DFT results

| Compound | Space group | Case | Functional | Result | experiment |
|---|---|---|---|---|---|
| In5AlAs6 | P3m1 | -0.75% [1-100] uniaxial strain | r2SCAN+SOC | calculated Eg (direct) 0.285 eV | - |
| BiPTe2S | P2/m | - | HSE03 | calculated Eg (direct) 0.359 eV | - |
| Ga2TaAsO8 | Cmmm | -3.6% equibiaxial strain in (010), other strain components zero | DFT-HSE06 | calculated Eg (direct) 3.708 eV; strain energy 65.34 meV/atom; mean in-plane stress (negative in compression) -31.27 GPa | - |
| BaAgAuSe2 | Cmme | - | optPBE-vdW | calculated Eg (direct) 0.765 eV | - |
| InGa4PAs4 | R3m | +0.75% biaxial strain in the (0001) plane | DFT-HSE06 | calculated Eg (direct) 0.868 eV; strain energy 1.304 meV/atom; mean in-plane stress (negative in compression) 1.170 GPa | - |
| Na2LiTaS4 | P-42m | uniaxially strained by +2% along [100], zero transverse strain | DFT-HSE06 | calculated Eg (direct) 4.310 eV; strain energy 1.112 meV/atom; stress along the uniaxial loading direction (positive for tension) 0.478 GPa | - |
| AuTlBr4 | C2/m | - | DFT-HSE06 | calculated Eg (direct) 1.663 eV | - |
| TaPtAl | F-43m | - | DFT-PBEsol | calculated Eg (direct) 0.580 eV | - |
| Be2Hg5Te7 | R3m | - | HISS | calculated Eg (direct) 0.631 eV | - |
| Na2YBiO4 | P2/m | at a pressure of 2.5 GPa | evGW0@PBEsol | calculated Eg (direct) 3.728 eV | - |
| MgZn2O3 | P3m1 | +3% biaxial strain in the (0001) plane | DFT (LDA) | calculated Eg (direct) 1.179 eV | MgZn2O3 (alloy, P63mc): band gap 3.99 eV (film, optical transmission) |
| CaC2N2Se2 | C2/c | - | GW (G0W0 from r2SCAN) | calculated Eg (direct) 5.421 eV | - |
| Sr2RuH6 | Fm-3m | +3% equibiaxial strain in (001), other strain components zero | DD-r2SCANH | calculated Eg (direct) 4.638 eV | - |
| SiGeO4 | P1 | at a pressure of 2 GPa | DFT-HSE06 | calculated Eg (direct) 6.544 eV | - |
| GeBi4Te7 | P-3m1 | biaxially strained by -1% in the (0001) plane | M06 | calculated Eg (direct) 1.738 eV | unstrained GeBi4Te7 (P-3m1): band gap 0.21 eV (powder, temperature dependence of resistivity in the intrinsic region) |
| NaBiHf2O6 | Imm2 | +2% [001] uniaxial strain | evGW0@PBEsol | calculated Eg (direct) 4.858 eV | - |
| GeSi7 | P3m1 | biaxially strained by -1.5% in the (10-10) plane | r2SCANh | calculated Eg (direct) 1.486 eV | - |
| NaLiCuPS4 | I-4 | - | DFT-HSE06 | calculated Eg (direct) 3.387 eV | - |
| Mg2Cd3HgS6 | P3m1 | - | DFT-r2SCAN | calculated Eg (direct) 1.327 eV | - |
| RbKS | F-43m | - | DFT-HSE06 | calculated Eg (direct) 3.384 eV | - |
| La4N2S2Se | C2/m | - | DFT-HSE06 | calculated Eg (direct) 2.259 eV | - |
| LuInO3 | P2_1/m | keeping the LuYO3 lattice | DFT (LDA) | calculated Eg (direct) 1.332 eV | - |
| In3Al2As5 | R3m | +4.5% uniaxial strain along [0001], other dimensions held | evGW0@r2SCAN | calculated Eg (direct) 0.594 eV | - |
| hexagonal diamond silicon | - | biaxially strained by -1% in the (11-20) plane | CAM-B3LYP | calculated Eg (direct) 4.411 eV; strain energy 3.342 meV/atom; mean in-plane stress (negative in compression) -2.509 GPa | unstrained Si (phase not stated): smallest direct gap 3.4 eV (4.2 K, at Γ point) |
| wurtzite SiGe | P6_3mc | at a pressure of 4 GPa | AM05 | calculated Eg (direct) 0.567 eV | - |
| Ga2Al2BAs5 | R3m | biaxially strained by +0.5% in the (10-10) plane | DFT-HSE06 | calculated Eg (direct) 0.796 eV; strain energy 0.576 meV/atom; mean in-plane stress (negative in compression) 0.869 GPa | - |
| cesium dititanate | C2/m | - | DD-r2SCANH | calculated Eg (direct) 6.533 eV | - |
| SrThBr6 | C2/m | keeping the CaThBr6 lattice | HSE06+D3(BJ) | calculated Eg (direct) 5.003 eV | - |
| gamma-indium monoselenide | R3m | - | HSE06+D3 | calculated Eg (direct) 1.232 eV | smallest direct gap 1.35 eV (rhombohedral) |
| BaSr2CaSe4 | P2/m | uniaxially strained by -3% along [100], zero transverse strain | DFT-HSE06 | calculated Eg (direct) 2.817 eV; stress along the uniaxial loading direction (positive for tension) -2.536 GPa | - |
| HfZrPtSe6 | P3m1 | biaxially strained by -1% in the (0001) plane | optPBE-vdW | calculated Eg (direct) 0.970 eV | - |
| rubidium dibromoiodide | P6_3/mmc | keeping the KIBr2 lattice | DFT-r2SCAN | calculated Eg (direct) 2.140 eV | - |